Simulation summary

Formula; Symmetry; Case; Method; Remark; Result; measured
niobium digermanide; #139; under biaxial strain of +1.5% in the (001) plane; PBEsol; -; volume 16.3 Å³ per atom; -
MnFeCo₂₀Pt₂; #38; -; PBEsol; -; volume 11.0 Å³ per atom; -
CrCo3; Pmmn; -; MS-B86bl; doubtful; "density of states within about 0.2 eV of the Fermi level 0.799 states/eV per atom; spin polarisation near the Fermi level -23.50 %; largest spin moment on one atom 1.557 μB"; -
Cd₂NiC₁₀N₄O₈H₁₄Cl₄; #2; -; DSH; doubtful: the run may have ended in a false, metastable or unconverged electronic or spin state; "calculated smallest direct gap 6.208 eV; largest spin moment on one atom 0.030 μB"; -
C₂₆H₁₂Br₄FeO₂S₁₂; #15; under biaxial strain of +2% in the (001) plane; LDA; -; "density of states within about 0.4 eV of the Fermi level 0.095 states/eV per atom; spin polarisation near the Fermi level -38.68 %; largest spin moment on one atom 3.584 μB"; -
Sc₄SnSe₃; #65; -; PET-OMat-S (machine-learned potential); -; bulk modulus 72 GPa; -
Al₆PAs₅; #146; -; HSE06; -; formation energy -0.65 eV per atom; -
TeSe₂; #164; -; HSE06+D3(BJ); -; volume 25.2 Å³ per atom; -
PtSSe; #24; -; optB88-vdW; -; volume 21.0 Å³ per atom; -
In₂AlSe₄; #82; -; MS-PBEl; -; "density of states within about 0.4 eV of the Fermi level 0.268 states/eV per atom; energy relative to the I-42m order 16.03 meV/atom"; -
indium niobate; #15; -; HSE06; -; calculated band gap 3.98 eV; -
ZrPtS₃Se; #8; -; r2SCAN+D3(BJ); -; mean electron effective mass 0.61 electron masses; -
C7H7IO4; P-1; -; SevenNet-0+D3(BJ) (machine-learned potential); "doubtful: it relaxed to a cell whose proportions differ from the given one's by over 8%; without LO-TO splitting"; highest zone-center phonon frequency 3425 cm⁻¹; -
silicon diselenide; #122; under an applied pressure of 6 GPa; DD-RSH-CAM; -; calculated band gap 2.75 eV; SiSe2 (phase not stated) at ambient pressure: band gap = 2.4 eV
AuAsS; #29; -; r2SCAN+D3(BJ); -; volume 21.8 Å³ per atom; -
Ag₃Rh₃Ni₆Al₄; #8; -; MACE-MPA-0 (machine-learned potential); without LO-TO splitting; highest zone-center phonon frequency 316 cm⁻¹; -
rock-salt CaO; Fm-3m; +2.4% uniaxial strain along [110]; r2SCAN+rVV10; -; volume 14.0 Å³ per atom; unstrained CaO (Fm-3m): volume = 13.97 Å³/atom (293 K, diffraction)
ScCoTiSi₂; #12; under biaxial strain of +3% in the (100) plane; SCAN+rVV10; -; density of states within about 0.2 eV of the Fermi level 0.596 states/eV per atom; -
MnCu5As; P4/mmm; -; PBEsol+SOC; -; net magnetic moment 0.59 μB per atom; -
gallium(II) sulfide; #166; under an applied pressure of 4 GPa; HSE06+D3; -; change in volume -10.61 %; -
zirconia; #29; under biaxial strain of +3% in the (010) plane; HSE06; -; mean electron effective mass 1.27 electron masses; -
C₈H₆BrN₃O₂; #2; under an applied pressure of 4 GPa; r2SCAN+D3(BJ); -; volume 9.0 Å³ per atom; C8H6BrN3O2 (P-1) at ambient pressure: volume = 11.27 Å³/atom (298 K, diffraction)
Cd₂SeTe; #115; ε_[100] = +3%, uniaxial; PBEsol; -; volume 31.4 Å³ per atom; -
InGa₂Al₂P₅; #119; under biaxial strain of -3% in the (001) plane; PBEsol; -; "lattice constant a 3.796 Å; lattice constant c 28.54 Å; density 3.739 g/cm³; mean distance to the nearest neighbour 2.358 Å; shortest distance from Al to its first shell of neighbours 2.352 Å; longest distance from Al to its first shell of neighbours 2.354 Å"; -
Zn₂Si₂As₃Sb; #5; -; r²SCAN; -; volume 22.8 Å³ per atom; -
1T-hafnium diselenide; -; -; vdW-DF2; -; hole mass (harmonic mean over directions) 0.640 m_e; -
IrCo₃Pt; #160; -; LDA; -; net magnetic moment 1.04 μB per atom; -
Hf₄BN₃; #221; -; r²SCAN; -; "lattice constant a 4.581 Å; density 13.24 g/cm³; mean distance to the nearest neighbour 2.291 Å"; -
Be₄CdTe₅; #119; -; GFN1-xTB (tight binding); -; lowest optical phonon at the zone centre (negative if imaginary) 47.10 cm⁻¹; -
ZrIr₈; #139; -; MACE-MPA-0 (machine-learned potential); -; formation energy -0.23 eV per atom; -
SrPbH₂O₂ClBr; #156; ε_[11-20] = +1.6%, uniaxial; B1WC; -; calculated band gap 4.07 eV; -
Cs₂FeBrF₆; #139; spins antiparallel between neighbouring (110) planes; r²SCAN; -; net magnetic moment 0.00 μB per atom; -